Within AM05, Ba2SrSn3O9 (Cmmm) is found to have a calculated smallest direct gap of 1.150 eV.
Within DFT (PBEsol), β-lithium sulfate (P2$_{1}$/c) (-2.25% uniaxial strain along [010], other dimensions held) is found to have a calculated smallest direct gap of 6.268 eV.
When BP (F-43m) is measured, the smallest direct gap is 4.25 eV (film, photo- and electroreflectance). zinc-blende BP (F-43m) was studied in GFN1-xTB (tight binding), where its calculated smallest direct gap equals 3.184 eV.
ordered CdCl$_{1.5}$Br$_{0.5}$ (P-6m2) was studied in DFT (PBEsol), where its calculated smallest direct gap equals 0.976 eV.
Experimentally, GaP (wurtzite, P63mc) has a band gap of 2.13 eV (nanostructure, 4 K). Within PBE+D3, GaP (P63mc) (on the lattice of GaAs) is found to have a calculated smallest direct gap of 0.636 eV.
Sn2CSiO8 (Cmmm) was studied in PBE0 (remark: doubtful: the step to a band edge, which was taken from another method's bands, may not hold here), where its calculated smallest direct gap equals 2.611 eV.
Within HSE06@PBE, Zr$_{2}$PbCaO$_{6}$ (P4/mmm) is found to have a calculated smallest direct gap of 4.177 eV.
titanium orthosilicate (P-42$_{1}$m) was studied in r²SCANh, where its calculated smallest direct gap equals 2.950 eV.
Experiment gives unstrained SiO2 (P42/mnm) an optical gap of 8.75 eV (single crystal, 290 K, optical absorption threshold). Within HSE06@PBE, coesite (silica) (C2/c) (+0.75% biaxial strain in the (001) plane) is found to have a calculated smallest direct gap of 7.803 eV.
Within DFT (PBEsol), ScAlO3 (C2/m) (-2.25% biaxial strain in the (001) plane, other dimensions held) is found to have a calculated smallest direct gap of 3.981 eV.
lithium sulfide (Fm-3m) (on the lattice of Li2Se) was studied in GW (G₀W₀@PBE), where its calculated smallest direct gap equals 5.400 eV.
Experimentally, Mg0.5Zn0.5O (alloy, P63mc) has a band gap of 4.5 eV (film). ordered Mg$_{0.5}$Zn$_{0.5}$O (C2/m) (at 2.5 GPa) was studied in DFT (r2SCAN), where its calculated smallest direct gap equals 3.241 eV.
In the lab, ZnS (P63mc) shows a band gap of 3.85 eV (4H). 4H-zinc sulfide (started as P63mc (form 2)) was studied in rVV10, where its calculated smallest direct gap equals 2.023 eV.
Within DFT (PBE), Ti2Si3C5 (P3m1) (-0.5% uniaxial strain along [0001]) is found to have a calculated smallest direct gap of 1.257 eV.
Measurements on SbNbO4 (Pna21) find a band gap of 3.1 eV (powder). Within DFT (r2SCAN), SbNbO$_{4}$ (Cmmm) is found to have a calculated smallest direct gap of 0.596 eV.
Within PBE0@PBE, BeCd$_{2}$MgTe$_{4}$ (Cm) is found to have a calculated smallest direct gap of 2.729 eV.